Computed values

[RPA@r²SCAN] delta-YH₂: formation energy = -0.8 eV per atom [expt.: formation enthalpy = -219.6 kJ/mol, or -0.7587 eV/atom (quoted from Khatamian and Manchester's Y-H assessment)]
[r²SCAN-L] Au2Zn (Cmc21) (remark: doubtful: it includes the strain energy of another functional's geometry): formation energy = -0.1 eV per atom
[DFT-PBEsol] monoclinic Ru-Rh-Al compound Ru₂RhAl (P2/m): formation energy = -0.2 eV per atom
[r²SCAN-L] monoclinic ordered HfSe₁.₅Te₀.₅ (Cm) (remark: doubtful: it includes the strain energy of another functional's geometry): formation energy = -1.3 eV per atom
[DFT (r2SCAN)] triclinic Co-Pt-Ni-Pd compound Co₃Pt₆NiPd₂ (P1̄): formation energy = -0.1 eV per atom
[PET-OMat-S (machine-learned potential)] monoclinic Ga₂Al₂N₃As (Cm): formation energy = -0.5 eV per atom
[DFT (r2SCAN)] orthorhombic Pb₂MgSe₂Te (Immm): formation energy = -0.8 eV per atom
[WC] monoclinic Au-Zn compound AuZn₂ (C2/m): formation energy = -0.2 eV per atom